CoAu3In4 [P-3m1]
functional: HSE06
atomic volume: 21.0 Å³/atom

V2Mn4GeSi [P4/mmm], ordering with P4/mmm symmetry, 100% of pairs unlike
functional: r2SCAN
remark: doubtful
atomic volume: 11.4 Å³/atom

Ca6SnSiO2 [P4/mmm], ordering with P4/mmm symmetry, 33% of pairs unlike
functional: r2SCAN
atomic volume: 21.7 Å³/atom

Sc2MnRuCo4C2 [I4/mmm]
functional: r2SCAN
atomic volume: 11.8 Å³/atom

TiMoGe4 [F222]
functional: SevenNet-l3i5 (machine-learned potential)
atomic volume: 15.8 Å³/atom

ZrB [Pnma]
functional: LDA
atomic volume: 12.9 Å³/atom

HfZr3Se6Te2 [P3m1]
functional: rev-vdW-DF2
atomic volume: 26.3 Å³/atom

Fe2S3N [C2/m], ordering with C2/m symmetry, 0% of pairs unlike
functional: PET-OMat-S (machine-learned potential)
atomic volume: 12.8 Å³/atom

Li3CoC4 [Immm]
functional: HSEsol
atomic volume: 9.8 Å³/atom

BeZn3TeS3 [Amm2]
functional: PET-OMAD-S+D3(BJ) (machine-learned potential)
atomic volume: 19.2 Å³/atom

TiCrP [P-62m], (0001) biaxial strain, ε = +0.8%
functional: HSE06
atomic volume: 12.5 Å³/atom
observed: unstrained TiCrP (P-62m): volume = 12.96 Å³/atom (diffraction)

Ag2ZnIn2S5 [Cm]
functional: r2SCAN
atomic volume: 23.4 Å³/atom

ZnK2CdF6 [P4/mmm], under 3 GPa pressure
functional: PET-OMAD-S (machine-learned potential)
atomic volume: 14.6 Å³/atom

Sr2Ag2Bi2Se3S3 [Pm]
functional: r2SCAN
atomic volume: 26.2 Å³/atom

Pb3SnSe3Te [Amm2]
functional: PBEsol
atomic volume: 29.1 Å³/atom

TiCu2Ga5 [I4/mmm], (001) biaxial strain, ε = -1%
functional: PBEsol
atomic volume: 14.2 Å³/atom

Ca4Ti3O10 [I4/mmm]
functional: r2SCAN
atomic volume: 11.9 Å³/atom

NbRh2Al5 [Cm]
functional: HSE06
atomic volume: 14.9 Å³/atom

Ti2Sn [P63/mmc], +1.2% biaxial strain in the (10-10) plane
functional: r2SCAN
atomic volume: 18.4 Å³/atom
observed: unstrained Ti2Sn (P63/mmc): volume = 17.81 Å³/atom (diffraction)

MgRhNiIn [F-43m]
functional: r2SCAN
atomic volume: 15.1 Å³/atom

Nb3Al2Mo4 [P-3m1]
functional: MACE-MPA-0 (machine-learned potential)
atomic volume: 16.3 Å³/atom

ScNi2Pt2Au [Imm2], (001) biaxial strain, ε = +2.4%
functional: r2SCAN
atomic volume: 15.3 Å³/atom

CuMnO2 [P-1], (001) biaxial strain, ε = -1%
functional: SevenNet-0 (machine-learned potential)
atomic volume: 12.0 Å³/atom
observed: unstrained CuMnO2 (C2/m): volume = 11.38 Å³/atom (diffraction)

La6TiNbBi10 [P-31m], +1% biaxial strain in the (0001) plane
functional: PET-OMAD-S (machine-learned potential)
atomic volume: 29.2 Å³/atom

CsCuTlBi [R3m]
functional: MACE-MPA-0 (machine-learned potential)
atomic volume: 35.9 Å³/atom

SrAu2Ga2 [P4/nmm], under 4 GPa pressure
functional: HSEsol+SOC
atomic volume: 19.8 Å³/atom

Ta3Ti3WIr5 [Cmm2], under 2.5 GPa pressure
functional: HSE06
atomic volume: 15.3 Å³/atom

Nb2AuC [P6_3/mmc], (11-20) biaxial strain, ε = +1%
functional: MACE-MPA-0 (machine-learned potential)
atomic volume: 15.3 Å³/atom

Fe3Co4Pd [Pm], (001) biaxial strain, ε = +1.5%
functional: EAM (force field)
atomic volume: 11.8 Å³/atom

PbTe [Cmcm]
functional: PET-MAD-S 1.6 (machine-learned potential)
atomic volume: 35.5 Å³/atom
observed: PbTe (Fm-3m): volume = 29.18 Å³/atom (diffraction)

Mg4Hf4Cu3AgAu4 [P-43m]
functional: PBEsol
atomic volume: 17.1 Å³/atom

Sb2CuCS2 [P3m1]
functional: r2SCAN
atomic volume: 19.4 Å³/atom